Computed values

- Pd4YCaSi2P2 (#99), ε_[110] = +3%, uniaxial: SG4 V/N 16.5 Å^3/atom
- Zn4FeSc2Ge2 (#139), AFM, alternating (110) planes: r2SCAN V/N 16.9 Å^3/atom
- TiFe4Si3 (#123), under biaxial strain of +2% in the (001) plane: r2SCAN V/N 11.0 Å^3/atom
- InTi2N MAX phase, ε_[1-100] = -2.4%, uniaxial: PBEsol V/N 13.9 Å^3/atom
- C6H5I2N (#19), under biaxial strain of +1% in the (010) plane: r2SCAN+D3(BJ) V/N 14.5 Å^3/atom; vs measured: unstrained C6H5I2N (P212121): volume = 14.58 Å³/atom (200 K, diffraction)
- Cu4Ti3SiGe (#174): PET-OMAD-S (machine-learned potential) V/N 13.5 Å^3/atom
- Ba2Ti2SnO8 (C2/m): rigid-ion Morse (force field) V/N 15.5 Å^3/atom
- HfCd6O8 (#225), under 2 GPa pressure: MACE-MPA-0 (machine-learned potential) V/N 14.2 Å^3/atom
- Co2Ag3Al2 (C2/m), -0.8% biaxial strain in the (001) plane: PBEsol V/N 13.9 Å^3/atom
- Sb3Se3O (#176): LDA V/N 25.7 Å^3/atom
- MgNiCe (#189): SG4 V/N 19.7 Å^3/atom
- Bi2ZnZr6 (#189): mBEEF V/N 22.4 Å^3/atom
- In4Al4Cr3 (#8): r2SCAN (remark: not the ground state) V/N 18.1 Å^3/atom
- TaMnSr2O6 (#225): r2SCAN V/N 12.5 Å^3/atom
- Ga3AlP2As2 (Fmm2), +1.5% biaxial strain in the (100) plane: PET-MAD-S 1.6+D3(BJ) (machine-learned potential) V/N 21.7 Å^3/atom
- Ge3S2Se2Te2 (#156): r2SCAN+D3(BJ) V/N 23.1 Å^3/atom
- Au2CuAg2 (#107): r2SCAN V/N 16.2 Å^3/atom
- TlCu2InCl6 (R-3): PBEsol V/N 26.9 Å^3/atom
- potassium cyanide (#160): LDA V/N 17.1 Å^3/atom
- NbBi2CaO6 (#146): PBEsol V/N 14.1 Å^3/atom
- HoAs2O4I (#123): MACE-MPA-0 (machine-learned potential) V/N 15.1 Å^3/atom
- ZrPtSe3Te (#6), ε_[001] = +1.5%, uniaxial: r2SCAN+rVV10 V/N 24.6 Å^3/atom
- BiNiZr2P (#194): vdW-DF3-opt2 V/N 18.9 Å^3/atom
- AlCsTe2 (#71), under 6 GPa pressure: MACE-MPA-0 (machine-learned potential) V/N 32.9 Å^3/atom